zinc hexafluorostannate in R-3, no. 148 was studied in DFT-HSE06, where its theoretical band gap Eg equals 6.35 eV.

Within DFT-r2SCAN, ordered Hf0.2Zr0.8 in Immm, no. 71 is found to have a theoretical band gap Eg of 0.00 eV.

ordered GaAs0.8Sb0.2 in I-4, no. 82 (lattice parameters set to In5As4Sb values) was studied in DFT-HSE06, where its theoretical band gap Eg equals 0.00 eV.

molybdenum mononitride in P63/mmc, no. 194 (+0.75% uniaxial deformation along [0001]) was studied in DFT-HSE06, where its theoretical band gap Eg equals 0.00 eV. In experiments on unstrained MoN (hexagonal, ordered, P63mc), the band gap is 0 eV (a metal, no gap).

TiSn3S3Se5 in P3m1, no. 156 (+0.8% uniaxial deformation along [1-100]) was studied in rVV10 (remark: doubtful: the cells may differ in a second way, such as a distortion that only some of them made, so their differences needn't come from the stated change), where its theoretical band gap Eg equals 0.28 eV.

Within r2SCAN-L, D019 Ni3In is found to have a theoretical band gap Eg of 0.00 eV. In experiments on it, the band gap is 0 eV (a metal, no gap).

Eu3InO in Pm-3m was studied in DFT-HSE06, where its theoretical band gap Eg equals 0.00 eV.

Pt3SeS5 in R3, no. 146 was studied in rVV10, where its theoretical band gap Eg equals 0.20 eV.

Within DFT (LDA), Ti3Mn2Fe in P4/mmm, no. 123 (under biaxial strain of +1.5% in the (001) plane) is found to have a theoretical band gap Eg of 0.00 eV.

Cu2MgGeS2Te2 in Fmm2 (on the lattice of Cu2CdGeS2Te2) was studied in TASK, where its theoretical band gap Eg equals 0.86 eV.

Within DFT-HSE06, RbLiWO4 in I-4 (-1.2% uniaxial strain along [001]) is found to have a theoretical band gap Eg of 6.41 eV.

Within HSEsol, AgSi in Immm is found to have a theoretical band gap Eg of 0.00 eV.

dimagnesium silicide in Fm-3m, no. 225 (under biaxial strain of +1.5% in the (110) plane) was studied in DFT-HSE06, where its theoretical band gap Eg equals 0.49 eV. When unstrained Mg2Si (antifluorite, Fm-3m) is measured, the band gap is 0.77 eV (0 K).

Within DFT-HSE06, CoNi2IrAl4 in Pmmm, no. 47 is found to have a theoretical band gap Eg of 0.00 eV.

ordered In0.25Al0.75Sb0.5As0.5 in Cm, no. 8 was studied in B1WC, where its theoretical band gap Eg equals 0.70 eV.

Within evGW0@r2SCAN, RbAgBr2 in R-3m, no. 166 is found to have a theoretical band gap Eg of 4.48 eV.